Calculated properties

formula	space group	case	functional	remark	calculated band gap [eV]	observed
Nb₂ZrN₃	R32	-	hybrid DFT (HSE06)	-	0.00	-
HgCa₂O₃	R3̄m	-	WC	-	2.29	-
AlRhRuHf	F4̄3m	-	WC	-	0.00	-
AuPt2	P-3m1	-	r2SCAN-L	-	0.00	-
Al₂GaInN₄	Amm2	-	DFT (LDA)	-	1.89	-
Zn₂LaCa₇	Amm2	-	DFT-PBEsol	-	0.00	-
Mg₃N₂ (magnesium nitride)	R3̄c	-0.5% [0001] uniaxial strain	DD-PBE0	-	2.41	unstrained Mg3N2 (anti-bixbyite, Ia-3): band gap = 2.8 eV
rock salt hafnium mononitride	-	[110], [001] shear strain component = +3.6%	LAK	-	0.00	unstrained HfN (Fm-3m): band gap = 0 eV (a metal, no gap)
Cu₂Cd₂Ca₃As₄	P3̄m1	-	hybrid DFT (HSE06)	-	0.95	-
BaScSiF	P4/nmm	+1.5% biaxial strain in the (100) plane, other dimensions held	GW (G0W0 from r2SCAN)	-	1.68	-
HgCd6SeTe6	R3m	-	DFT-PBEsol	doubtful: the gap is so narrow that the bands may be crossed or inverted	0.04	-
CaGe2Al2	P4/nmm	-	r2SCAN+SOC	-	0.00	-
Sn₂Ag₄SeS₃Te₂	P1	-	hybrid DFT (HSE06)	-	1.11	-
Zn₄CdSe₄Te	R3m	-	hybrid DFT (HSE06)	-	0.67	-
In4GaN5	Immm	-	hybrid DFT (HSE06)	-	1.05	Ga0.2In0.8N (alloy, P63mc): band gap = 0.98 eV (film, 10 K, photoluminescence)
BN (boron nitride)	F4̄3m	+2.4% biaxial (110) strain at constant perpendicular cell length	DD-r2SCANH	-	6.37	unstrained BN (cubic, F-43m): band gap = 6.0 eV
AgRhSnS4	Imma	-	evGW0@r2SCAN	-	1.60	-
SrPtSn2Si	I4mm	-	HSE12s	-	0.00	-
CaGa2TiO6	R3	-	vdW-DF-cx	-	3.27	-
Mo₅Ti₂Ta	I4/mmm	-	hybrid DFT (HSE06)	-	0.00	-
BeNa₂GeSe₂S₂	C2	-	DFT (r2SCAN)	-	2.84	-
HgNa₂S₂	I4/mmm	-	DD-RSH-CAM	-	3.66	-
Ga₂Zr₃Ta	Fmm2	-	HSE12	-	0.00	-
Mg4Cd2TeSe5	P1	-2% uniaxial strain along [001]	TPSSh	-	2.56	-